Computed values

PBE predicts that CuInO2 (copper indium oxide) in P4mm (at 16 GPa) has a change in volume of -16.26 %.

LDA predicts that WSnO5 in Amm2 has a density of 6.595 g/cm³, a mean distance to the nearest neighbour of 1.892 Å, a lattice constant a of 3.803 Å, a lattice constant b of 3.788 Å, a lattice constant c of 13.37 Å and a mean distance from the Sn site to its 6 nearest neighbours of 2.085 Å.

SevenNet-l3i5 (machine-learned potential) predicts that Sn2GeSi3N8 in Pm has a bulk modulus of 144 GPa.

PBE gives Zr2LaNaO6 in Imm2 a volume of 13.8 Å³ per atom.

GW (G₀W₀@PBE) gives MgGeN2 (magnesium germanium nitride) in P3m1 (-2.25% biaxial strain in the (0001) plane) a calculated smallest direct gap of 1.496 eV. Experiment gives MgGeN2 (Pna21) a band gap of 4.28 eV (film, optical transmittance).

r2SCAN gives Co2RuTa in P4/mmm a volume of 12.8 Å³ per atom.

GFN1-xTB (tight binding) predicts that Al5As4Sb in Cm (remark: without LO-TO splitting) has a highest zone-center phonon of 368 cm⁻¹.

PBEsol predicts that InAlPAs in Pmm2 (+1% uniaxial strain along [100]) has an electron effective mass of 0.10 electron masses.

PBEsol gives Sn6In3CuAu2 in P3m1 (+1.6% biaxial strain in the (0001) plane, other dimensions held) a calculated band gap of 0.00 eV.

revTPSS predicts that Ta2NbSi6 in C222 (+1.6% biaxial strain in the (100) plane) has a volume of 14.7 Å³ per atom.

AM05 gives B2NAs in R3m a density of states within about 0.2 eV of the Fermi level of 0.057 states/eV per atom.

PET-OMat-S (machine-learned potential) gives TiSiO4 (titanium orthosilicate) in Cmmm (-0.8% biaxial strain in the (010) plane) a volume of 9.2 Å³ per atom.